Calculated properties

rocksalt MgSe was studied in PBE0-1/3, where its computed E_g^dir equals 4.802 eV. In the lab, MgSe (zinc blende, F-43m) shows a band gap of 4.05 eV (300 K).
Within r2SCAN, Ba₃GaN₃ in P6₃/m is found to have a computed E_g^dir of 0.734 eV.
Within HSE06, R-phase BiFeO₃ (-2% biaxial strain parallel to (101̄0)) is found to have a computed E_g^dir of 3.469 eV, a max. atomic spin moment m_s of 4.052 μB, an energy relative to the unstrained structure of 4.353 meV atom⁻¹ and an average in-plane stress (tensile positive) of -2.818 GPa. In the lab, unstrained BiFeO3 (R3c) shows an ordered moment of 3.75 μB (for Fe).
MgZn₇SSe₇ in P3m1 was studied in HSE06, where its computed E_g^dir equals 2.541 eV.
Within r2SCANh, alpha-PbBiVO₅ is found to have a computed E_g^dir of 3.889 eV.
Within PBEsol, MgCdTe2 in P-4m2 is found to have a computed E_g^dir of 1.423 eV.
NaAgCdSnS₄ in I4̄ was studied in r2SCAN, where its computed E_g^dir equals 1.367 eV.
Within HSE06, β-Be₃N₂ ((0001) in-plane biaxial strain of +2.4%, no out-of-plane cell relaxation) is found to have a computed E_g^dir of 5.958 eV, an energy relative to the unstrained structure of 14.55 meV atom⁻¹ and an average in-plane stress (tensile positive) of 13.67 GPa. Experiment gives Be3N2 (Ia-3) a band gap of 3.8 eV (film, ellipsometry).